| Compound | Space group | System | experiment | Theory | Remark | Result |
|---|---|---|---|---|---|---|
| AlTi₃₅N₄₀ | P4mm, #99 | - | - | r²SCAN | - | formation energy -1.8 eV atom⁻¹ |
| MgSiB2 | P42/mmc | - | - | r²SCAN | - | bulk modulus B_0 126 GPa |
| LiCu₃O₄ | P2/m, #10 | - | - | r²SCAN | - | mean atomic volume 10 Å³ per atom |
| CaNi₂O₂ | I4₁/amd, #141 | - | - | r²SCAN | - | calculated density 4.87 g/cm³; ΔE vs. competing phases 303 meV per atom; cohesive energy per atom 4.87 eV atom⁻¹; density of states at the Fermi level 0.25 per eV per atom |
| La2Bi4Al3Ir3O18 | P-3 | (01-12) surface | - | r²SCAN | - | ionization energy 4.2 eV |
| BiAlO₃ | Cmc2₁, #36 | - | BiAlO3 (perovskite, R3c): density = 8.201 g/cm³ (from unit-cell volume) | r²SCAN | - | calculated density 7.78 g/cm³; cohesive energy per atom 5.09 eV atom⁻¹ |
| Cs2SnTe4 | C2/c | - | - | r2SCAN+rVV10 | - | magnetization M 0.0 Bohr magnetons per atom |
| FeTeSe | P2₁2₁2₁, #19 | - | - | r²SCAN | - | formation energy -0.2 eV atom⁻¹ |
| Ti₅CuAl₃ | P6₃/mcm, #193 | - | - | r²SCAN | - | mean atomic volume 16 Å³ per atom |
| ZnSn₂Se₅ | P1̄, #2 | - | - | HSE | - | calculated E_gap 0.9 eV |
| Ge2TeSe | R3m | (11-20) surface | - | r²SCAN | - | surface energy γ 0.3 J m⁻² |
| Pd17Tl7 | P4/mmm | - | - | r²SCAN | - | calculated density 13.26 g/cm³; ΔE vs. competing phases 45 meV per atom; cohesive energy per atom 3.72 eV atom⁻¹; density of states at the Fermi level 0.40 per eV per atom |
| Cu₁₃O₇ | P1̄, #2 | - | - | r2SCAN+U | - | bulk modulus B_0 101 GPa |
| Ta₂N₃ | P6₃/mmc, #194 | - | - | r²SCAN | the magnetic order is undecided | largest atomic magnetic moment 0.10 μ_B; volume magnetization μ_0M 0.13 T; absolute value of the spin polarization at E_F 10 % |
| Fe(HSO₄)(SO₄) | P1, #1 | - | - | r2SCAN+U+rVV10 | - | formation energy -1.5 eV atom⁻¹ |
| BeGaAsTe | R3m | interstitial H | - | the study of a defect (r2SCAN, against HSE06's band edges) | - | E_form (mid-gap Fermi level, growth conditions favoring the defect) 2.01 eV |
| K₈Sr₈PbSn₇HCl₃₈F | P1, #1 | neutral Sn vacancy | - | r²SCAN | - | total magnetic moment change ΔM upon vacancy formation 0.00 μ_B |
| cuprite Cu₂O | - | - | shear modulus = 10.35 GPa (Cu2O type, Hill average from single-crystal elastic constants, ultrasonic pulse), Young's modulus = 30.12 GPa (cuprite) | r²SCAN | - | G 7 GPa; elastic modulus 22 GPa |
| KCuO | Cmcm | - | KCuO (I-4m2): volume = 19.82 Å³/atom (diffraction) | HSE | - | mean atomic volume 22 Å³ per atom |
| (010)-oriented Bi₂BeTa₂O₉ surface | Cc, #9 | - | - | r²SCAN | - | surface energy γ 1.1 J m⁻² |
| Ni₂MnO₃ | Fm3̄m, #225 | - | - | HSE | - | calculated minimum direct band gap 2.39 eV; calculated density 6.29 g/cm³; ΔE vs. competing phases 34 meV per atom |
| SiO₂ | C2/m, #12 | - | SiO2 (alpha, P3121): formation enthalpy = -910.94 kJ/mol, or -3.1471 eV/atom (298 K) | r²SCAN | - | formation energy -3.0 eV atom⁻¹ |
| Ti₂IrSn | I4/mmm, #139 | - | - | GGA-PBEsol | - | calculated density 9.83 g/cm³; ΔE vs. competing phases 75 meV per atom; density of states at the Fermi level 0.76 per eV per atom |
| BiCdSbO₆ | P4₂nm, #102 | - | - | r2SCAN+rVV10 | - | magnetization M 0.0 Bohr magnetons per atom |